First-principles data

In₂C₃N₆ in No. 12, -1.5% uniaxial deformation along [100] / r2SCAN / calculated bandgap energy: 1.54 eV
WNi₆Sn in No. 123 / HISS / calculated bandgap energy: 0.00 eV
lithium hexafluorohafnate in No. 162 / r2SCAN / calculated bandgap energy: 8.36 eV
CdSn₂Se₃ in No. 164 / HSE06 / calculated bandgap energy: 0.30 eV
ZrSn₆ in No. 225 / PBEsol / calculated bandgap energy: 0.00 eV
Sc₂BaSnO₆ in No. 146 / HSE06 / calculated bandgap energy: 4.66 eV
Hf₅C₂Ge₂Sn in No. 160 / HSE06 / calculated bandgap energy: 0.00 eV
MgAl₃O in No. 221 / PBEsol / calculated bandgap energy: 0.00 eV
Bi₅SbWO₁₂ in No. 1, +4.5% biaxial (010) strain at constant perpendicular cell length / HSE06 / calculated bandgap energy: 3.49 eV
15R-zinc sulfide, (0001) plane strained biaxially by +3% / HSEsol (remark: doubtful: a label or description may not fit the structure that was computed) / calculated bandgap energy: 3.02 eV; vs observed: unstrained ZnS (phase not stated): band gap = 3.54 eV (bulk)
Ga4CN2O in I-42m, on the lattice of Al4CN2O / HSE12s / calculated bandgap energy: 3.49 eV
MgBeHg₂Te₄ in No. 121 / r2SCAN / calculated bandgap energy: 1.01 eV
SnPbSeTe in No. 26 / HISS / calculated bandgap energy: 0.76 eV
BaCa₂S₃ in No. 71 / evGW@r²SCAN / calculated bandgap energy: 4.44 eV
Zr5Li in P4/mmm / WC / calculated bandgap energy: 0.00 eV
HfTeCl₂ in No. 160 / PBEsol / calculated bandgap energy: 1.32 eV
MgGeP₂O₈ in No. 12 / MGGAC / calculated bandgap energy: 4.81 eV
Ta₅W in No. 123 / HISS / calculated bandgap energy: 0.00 eV
silicon carbide in No. 187, -1% uniaxial deformation along [112̄0] / GFN1-xTB (tight binding) / calculated bandgap energy: 2.27 eV; vs observed: unstrained SiC (4H, P63mc): band gap = 3.26 eV (indirect)
Pb₃Sn₂SeTe₄ in No. 107 / PBEsol (remark: doubtful: the gap is so narrow that the bands may be crossed or inverted) / calculated bandgap energy: 0.06 eV
GaB₃N₂As₂ in No. 44, in the unit cell of GaB₃N₂P₂ / HSE06+D3(BJ) / calculated bandgap energy: 0.91 eV
gallium tantalate in No. 65 / rSCAN / calculated bandgap energy: 2.48 eV; vs observed: GaTaO4 (P2/c): band gap = 4.61 eV (powder, diffuse reflectance)
TiNiCoAl in No. 216, under 8 GPa / HSE06 / calculated bandgap energy: 0.00 eV
TaRuIrCu in No. 47 / HSE06 / calculated bandgap energy: 0.00 eV
YScAlN3 in P3m1 / HSE06 / calculated bandgap energy: 1.34 eV
Ba₄S₃O in No. 12 / DD-PBE0 / calculated bandgap energy: 3.36 eV
NiCu in No. 51, in the unit cell of PtCu / HSE12 / calculated bandgap energy: 0.00 eV
Sn₂Ta₂O₇ in No. 12 / DD-RSH-CAM+SOC / calculated bandgap energy: 3.16 eV
TaVMo₂ in No. 65 / optPBE-vdW / calculated bandgap energy: 0.00 eV
ordered In₀.₅Al₀.₅Sb in No. 115, (001) plane strained biaxially by +0.8% / DD-RSH-CAM (remark: doubtful: the k-mesh, or the interpolation on it, may be too coarse) / calculated bandgap energy: 1.03 eV
ordered RbCl₀.₂₅Br₀.₇₅ in No. 221, +1.2% uniaxial deformation along [110] / DD-RSH-CAM / calculated bandgap energy: 7.87 eV
K3PSe3S in Cm / HSE06 / calculated bandgap energy: 3.38 eV